CoCu<sub>3</sub> [R-3m, rhombohedral], ε<sub>biax</sub> = -4.5% in the (11-20) plane / vdW-DF2 / volume per atom: 12 Å3/atom
Ru<sub>3</sub>Co [Pmm2, orthorhombic] / LDA / volume per atom: 12 Å3/atom
corundum-type Ti<sub>2</sub>O<sub>3</sub> / PBE / volume per atom: 11 Å3/atom [measured: volume 10.44 Å³/atom (diffraction)]
SrAg<sub>2</sub>Si<sub>2</sub> [I4/mmm, tetragonal] / PET-OMAD-S (machine-learned potential) / volume per atom: 20 Å3/atom [measured: volume 20.11 Å³/atom (diffraction)]
SnC3O8 [P3m1] / PBE / volume per atom: 18 Å3/atom
ordered Ge<sub>0.5</sub>Si<sub>0.5</sub>O<sub>2</sub> [Cmmm, orthorhombic], +2% [010] uniaxial strain / PET-MAD-S 1.6 (machine-learned potential) / volume per atom: 9 Å3/atom
simple cubic Bi [Pm-3m] / LDA / volume per atom: 33 Å3/atom [measured: Bi (R-3m): volume 35.39 Å³/atom (diffraction)]
La<sub>3</sub>MnBr<sub>3</sub> [Pm-3m, cubic], FM ordering / PBEsol / volume per atom: 30 Å3/atom
ZrO<sub>2</sub> [P4<sub>2</sub>/nmc, tetragonal] / PW91 / volume per atom: 12 Å3/atom [measured: volume 11.16 Å³/atom (diffraction)]
Pt<sub>2</sub>NiCuAl<sub>12</sub> [P3m1, trigonal], under 20 GPa pressure / PBEsol / volume per atom: 13 Å3/atom
ordered In<sub>0.5</sub>Ga<sub>0.5</sub>Se<sub>0.25</sub>Te<sub>0.75</sub> [Fmm2, orthorhombic], ε<sub>biax</sub> = +1.5% in the (100) plane / MACE-MPA-0 (machine-learned potential) / volume per atom: 31 Å3/atom
Hf<sub>3</sub>SnS<sub>8</sub> [P-4m2, tetragonal] / PET-OMat-S (machine-learned potential) / volume per atom: 21 Å3/atom